Calculated properties

We ran HSE06@PBE on a 2D slab of antimony triselenide (Sb2Se3) in No. 62 (thickness 1 layer) and found that its calculated electronic band gap is 1.3 eV. When bulk Sb2Se3 (Pnma) is measured, the band gap is 1.2 eV (300 K).
When SnGeSiN4 in No. 11 is calculated with PBE, the calculated electronic band gap is 1.5 eV.
When TaNbW2Te8 in No. 6 is calculated with PBE, the calculated electronic band gap is 0.0 eV.
We ran PBE on the (10-10) surface of PdAuSn2 in P-3m1 (7.3 Å film) and found that its calculated electronic band gap is 0.0 eV.
We ran PBE+D3 on a 2D slab of GeSiP2 in No. 8 (thickness 1 layer) and found that its calculated electronic band gap is 1.7 eV.
We ran PBEsol on Be2BiI (11-20) in No. 156 (6.2 Å thick film) (remark: doubtful: the cells may differ in a second way, such as a distortion that only some of them made, so their differences needn't come from the stated change) and found that its calculated electronic band gap is 0.2 eV.
When VCoCu (100) in No. 107 (6.0 Å thick film) is calculated with PBE, the calculated electronic band gap is 0.0 eV.
We ran PBE on a (100)-oriented surface of zirconium titanate (ZrTiO4) in No. 31 (5.8 Å thick film) and found that its calculated electronic band gap is 4.1 eV. When bulk ZrTiO4 (alloy, Pbcn) is measured, the band gap is 3.65 eV (diffuse reflectance at room temperature).
When NiCuAl in No. 107 is calculated with r2SCAN, the calculated electronic band gap is 0.0 eV.
When CuZnSTe in No. 160 is calculated with PBEsol, the calculated electronic band gap is 0.0 eV.
When a sheet of 3R-MoS2 in R3m (3 layers) is calculated with non-SCC DFTB+LJ (tight binding), the calculated electronic band gap is 1.9 eV.
When Cd3ZnO4 (010) in No. 12 (4.9 Å thick film) is calculated with PBE0, the calculated electronic band gap is 1.7 eV. In the lab, bulk Cd3ZnO4 (alloy, Fm-3m) shows an optical gap of 2.8 eV.